- Mn2BaO4 (P2_1/m, monoclinic): r²SCAN+U shear modulus 41 GPa, Young's modulus 108 GPa
- ReNa2Br6 (R-3, rhombohedral): HSE06 with spin-orbit coupling where it matters, at 300 K (remark: without spin-orbit coupling) density-of-states mass of the electrons in HSE06 5.93 mₑ
- ZrGeTe4 (Cmc2_1, orthorhombic): HSE06 theoretical band gap 0.8 eV; vs expt.: optical gap = 0.5 eV (roughly, an indirect gap, at room temperature, from a Tauc plot, on bulk flakes)
- BaCd4Ge2 (P42/mnm): anisotropic Eliashberg theory in PBEsol superconducting temperature by anisotropic Eliashberg theory 2.3 K
- CaGa2Te4 (Cccm), (011) surface: r2SCAN ionization energy 5.8 eV
- SrCu2Sn2 (C2/m): r²SCAN+rVV10 spin polarisation of the current, negative for the minority spin 0.00 %, root-mean-square Fermi velocity 7.44 10⁵ m/s, lowest plasma frequency of any direction 4.10 eV, resistivity times mean free path 15.7 10⁻¹⁶ Ω m², resistivity times mean free path, along the best axis 13.7 10⁻¹⁶ Ω m², resistivity times mean free path, along the worst axis 20.3 10⁻¹⁶ Ω m²
- FeNb8 (Fmmm, orthorhombic), (111) face: r²SCAN+rVV10 surface energy 2.8 J/m²
- cubic BaZrO3 (Pm-3m): r²SCAN with the gap of HSE06, with independent particles highest principal refractive index at 450 nm 2.11
- Al2SiS (I-42d, tetragonal), temperature: 300, mass of: S, mass: 8.0: Boltzmann equation in r²SCAN, with S's mass set to 8 mean lattice thermal conductivity at 300 K by the Boltzmann equation in r2SCAN, with one element's mass changed 28.61 W/(m K), lattice thermal conductivity in its best direction at 300 K by the Boltzmann equation in r2SCAN, with one element's mass changed 28.98 W/(m K), lattice thermal conductivity in its worst direction at 300 K by the Boltzmann equation in r2SCAN, with one element's mass changed 28.42 W/(m K), ratio of the best direction's lattice thermal conductivity to the worst's at 300 K by the Boltzmann equation in r2SCAN, with one element's mass changed 1.02, mean lattice thermal conductivity with one isotope of each element at 300 K by the Boltzmann equation in r2SCAN, with one element's mass changed 28.83 W/(m K), mean width of the phonons, as a share of their frequency, at 300 K by the Boltzmann equation in r2SCAN, with one element's mass changed 0.93 %
- monoclinic MoZnO4: r2SCAN (remark: without LO-TO splitting) highest zone-center phonon 878 cm⁻¹; vs expt.: highest zone-centre phonon = 878 cm⁻¹ (powder, FT-Raman)
- EuLi2GeSe4 (I-42m, tetragonal): r2SCAN free path beyond which half of the heat is carried at 300 K by the Boltzmann equation in r2SCAN 15.0 nm, share of the heat-carrying phonons' scattering that is by four-phonon collisions at 300 K by the Boltzmann equation in r2SCAN 10.4 %
- Pd9Mn2Ta (I4/mmm, tetragonal): r2SCAN formation energy -0.4 eV per atom
- GaInMgTe4 (I-4, tetragonal): evGW0 from r²SCAN least direct gap by evGW0 2.59 eV
- wolframite InTaO4 (P2/c): r2SCAN formation energy -2.6 eV per atom
- YCI (C2/m, monoclinic): optB86b-vdW density 5.17 g/cm³, energy above competing phases -35 meV/atom, states at Fermi level 0.31 per eV per atom
- Rh12U2Si7 (P-3, trigonal): r2SCAN density 10.14 g/cm³, energy above competing phases 7 meV/atom, cohesive energy 6.10 eV/atom, states at Fermi level 0.31 per eV per atom
- GaInSeS2 (Cc, monoclinic), (110) face: r2SCAN (remark: perhaps lowered by a distortion) surface energy 0.4 J/m²
- ordered Mg0.5Cd0.5GeAs2 (I-4, tetragonal): HSE06 theoretical least direct gap 1.04 eV
- Sc5Ge2Te2 (Cmce, orthorhombic): r²SCAN+rVV10 shear modulus 47 GPa, Young's modulus 116 GPa
- SnHfO4 (P2/c, monoclinic): HSE06 theoretical least direct gap 5.26 eV, theoretical band gap with spin-orbit coupling 5.21 eV
- ZrHf3O (P-1, triclinic), (010) face: r2SCAN work function 3.6 eV
- WTl6O12 (R-3, rhombohedral): r2SCAN formation energy -1.1 eV per atom
- Cd3PdSr2 (Cm, monoclinic): r2SCAN magnetic moment 0.0 μB per atom
- Al3Cu7Pr2 (P2/m, monoclinic): r2SCAN density 6.91 g/cm³, energy above competing phases -1 meV/atom, states at Fermi level 0.43 per eV per atom